Calculated properties

| Formula | Space group | Case | measured | Method | Remark | Result |
|---|---|---|---|---|---|---|
| CNNb2 | Imm2 | (100) surface, 6.0 Å film | - | PBEsol | - | density of states within about 0.2 eV of the Fermi level 0.602 states/eV per atom |
| B2Co3Sc | P6/mmm | C substituting for B, 25% C | - | PBE | - | density of states within about 0.4 eV of the Fermi level 0.515 states/eV per atom |
| Nb2S3SeTa2Te4 | - | 2D form | - | PBE+rVV10L | - | work function 5.11 eV |
| ordered Mg0.5Zn0.5O | P3m1 | neutral Zn vacancy, 36-atom cell | - | PBEsol | - | mean outward shift of the defect site's first shell of neighbours 0.283 Å; largest shift of a host atom 0.627 Å |
| ordered Ga0.2Al0.8As | I-4 | (100) surface, 18.0 Å film | - | PBE | doubtful: it includes the strain energy of another functional's geometry | surface energy 1.19 J/m² |
| ordered In0.5Ga0.5Sb | P3m1 | (11-20) surface, 11.1 Å film | - | SevenNet-l3i5 (machine-learned potential) | - | surface energy 0.31 J/m² |
| cubic GaN | - | (110) surface, 8.0 Å film | bulk GaN (zincblende, F-43m): band gap 3.3 eV (direct) | HSE06@PBE | - | calculated smallest direct gap 2.644 eV |
| LaP4Y3 | I4/mmm | neutral Y vacancy (site 2 of 2), 32-atom cell, from the pure elements | - | vdW-DF-C09 | doubtful: it includes the strain energy of another functional's geometry | defect formation energy 7.49 eV |
| BiBr3GaLa2 | P4/mmm | - | - | r2SCAN | doubtful: the cell and its end members may not have kept one structure | energy of mixing from La3GaBr3 and Bi3GaBr3 in the Pm-3m structure 14.73 meV/atom |
| AuCd | P-6m2 | (11-20) surface, 7.6 Å film | - | PBE+D3 | - | calculated band gap 0.00 eV |
| ordered Al0.5In0.5N | R-3m | (11-20) surface, 4.6 Å film | - | rVV10 | - | work function 4.67 eV |
| NbW2MoSe8 | P3m1 | Sb substituting for W (site 2 of 2), 1 in 8 | - | r2SCAN | doubtful | density of states within about 0.4 eV of the Fermi level 0.277 states/eV per atom |
| beta-Cl2Mg | - | 2D form, 3 layers | bulk Cl2Mg (R-3m): band gap 7.5 eV (estimated from Cl K X-ray emission and absorption spectra) | PBE0@PBE | - | calculated band gap 7.91 eV |
| HfSnS2Se2 | Cm | sheet, 1 layer | - | PBE+D3(BJ) | - | energy of formation -0.84 eV per atom |
| Si2GeSn | P3m1 | - | - | optB88-vdW | - | density of states within about 0.4 eV of the Fermi level 0.052 states/eV per atom |
| Hg4S4SeTe3Zn4 | P3m1 | - | - | Stillinger-Weber (force field) | - | volume 26.0 Å³ per atom |
| AlCl6Sc | R-3 | - | - | MS2 | doubtful: it includes the strain energy of another functional's geometry | energy of formation -1.89 eV per atom |
| BAlP2 | R3m | (11-20) surface, 3.5 Å film | - | HSE06 | - | ionization potential 6.15 eV |
| AsGaInSb | R3m | (11-20) surface, 6.6 Å film | - | PBE | - | mean distance to the nearest neighbour 2.579 Å; distance between the film's outermost nuclei 4.932 Å; shortest distance between two atoms 2.451 Å |
| rock-salt GdN | - | (001) surface, 7.3 Å film | - | LDA | - | mean distance to the nearest neighbour 2.357 Å; distance between the film's outermost nuclei 4.777 Å; shortest distance between two atoms 2.326 Å |
| nitratine (NNaO3) | - | Li substituting for Na, 1 in 8 | - | r2SCAN | - | substitution energy -0.03 eV |
| Nb2NiS5 | Cmcm | 2D form, 1 layer | - | SevenNet-0 (machine-learned potential) | doubtful: it includes the strain energy of another functional's geometry | energy of formation -0.87 eV per atom |
| Se2W | - | 2D form | - | PBE | - | ionization potential 4.99 eV |
| O2Si | - | (110) thin film, about 9 Å thick, with Se for the outermost O | - | PBEsol | - | work function 3.53 eV |
| Pd | Fm-3m | - | volume 14.75 Å³/atom (diffraction) | PET-OMat-S (machine-learned potential) | - | volume 15.3 Å³ per atom |
| Pd4ZnAl | Pmn21 | - | - | PET-MAD-S 1.6 (machine-learned potential) | - | lowest optical phonon at the zone centre (negative if imaginary) 73.68 cm⁻¹ |
| Fe6Ge2LiSi2 | R3m | - | - | LAK | doubtful: it includes the strain energy of another functional's geometry | energy of mixing from LiFe6Ge4 and LiFe6Si4 in the R-3m structure 12.44 meV/atom |
| 6R-Se2Ta | R3m | 2D form, 3 layers | - | PBE+D3(BJ) | - | mean distance to the nearest neighbour 2.595 Å; height between the outermost atoms 15.65 Å; mean spacing of the layers 6.149 Å |
| Zr5CuPb3 | P63/mcm | Au substituting for Cu, 1 in 4 | - | PBEsol | doubtful: it includes the strain energy of another functional's geometry | substitution energy -0.55 eV |
| L10 NiFe | P4/mmm | neutral Fe vacancy, under -4.5% of biaxial strain in the (001) plane, 32-atom cell, Fe-rich | - | SevenNet-l3i5 (machine-learned potential) | - | defect formation energy 0.80 eV |
| Cr2Te4V | C2/m | - | - | PBE | - | calculated band gap 0.00 eV |
| BiSbSeTe2 | Cm | - | - | PBE+D3 | - | energy of formation -0.26 eV per atom |